First-principles data

Formula & Symmetry & Case & Method & Result & observed \\
\hline
rhombohedral PoSe$_2$ & #166 & uniaxially strained by +2% along [1$\bar{1}$00] & HSE & calculated minimum vertical band gap 0.753 eV & - \\
monoclinic CuYSTe & #14 & [010], [100] shear strain component = +1.5% & HSE & calculated minimum vertical band gap 1.179 eV; hole effective mass (harmonic mean over directions) 0.435 mₑ; ΔE vs. the undeformed cell 0.543 meV per atom; shearing stress (τ) 0.533 GPa & - \\
PbFCl-type BiOBr & - & under biaxial strain of -3% in the (001) plane & GW (G₀W₀@PBE) & calculated minimum vertical band gap 4.261 eV; median of the energy distribution of optical transitions 7.253 eV & unstrained BiOBr (P4/nmm): smallest direct gap 3.0 eV (293 K, optical absorption) \\
Li4CuBr5 & R3m & +1% uniaxial strain along [11-20] & HSE & calculated minimum vertical band gap 3.346 eV; ΔE vs. the undeformed cell -0.103 meV per atom; uniaxial tensile stress (negative in compression) 0.298 GPa & - \\
triclinic C$_{22}$H$_{19}$NOSe & #1 & - & HISS & calculated minimum vertical band gap 3.521 eV & - \\
ZnGaAlS4 & I-4 & -2.4% biaxial strain in the (001) plane & HSE06@PBE & calculated minimum vertical band gap 4.029 eV & - \\
monoclinic Ta$_2$Lu$_3$Y$_3$O$_{14}$ & #5 & [010], [001] shear strain component = +3.6% & HSE06@PBE & calculated minimum vertical band gap 5.698 eV & - \\
tetragonal CdKCl$_2$Br & #123 & - & BLYP & calculated minimum vertical band gap 1.458 eV & - \\
Rb2TeO2F4 & I4/m & - & GW (G₀W₀@r2SCAN) & calculated minimum vertical band gap 7.488 eV; median of the energy distribution of optical transitions 17.55 eV & - \\
layered perovskite Nb$_2$Sr$_2$O$_7$ & #36 & uniaxially strained by -2.4% along [001], zero transverse strain & HSE & calculated minimum vertical band gap 4.238 eV & unstrained Nb2Sr2O7 (layered perovskite, Cmc21): band gap 3.9 eV \\
monoclinic SnCdCs$_2$TeSe$_3$ & #8 & - & HSE & calculated minimum vertical band gap 2.507 eV; hole effective mass (harmonic mean over directions) 0.658 mₑ & - \\
orthorhombic PbCsI$_3$ & #63 & - & GGA-PBEsol & calculated minimum vertical band gap 2.280 eV & - \\
beta-SbO$_2$ & #15 & - & HSE & calculated minimum vertical band gap 3.470 eV & SbO2 (Pna21): band gap 3.26 eV (powder, UV-vis absorption at room temperature) \\
orthorhombic CuLiSr$_2$P$_2$ & #25 & - & HSE & calculated minimum vertical band gap 0.597 eV & - \\
monoclinic BeCd$_5$S$_3$Te$_3$ & #8 & -3.6% biaxial (001) strain at constant perpendicular cell length & r2SCANh & calculated minimum vertical band gap 1.851 eV & - \\
orthorhombic Ga$_5$N$_3$O$_3$ & #25 & with the lattice vectors of Al$_5$N$_3$O$_3$ & GW (G₀W₀@r2SCAN) & calculated minimum vertical band gap 3.822 eV & - \\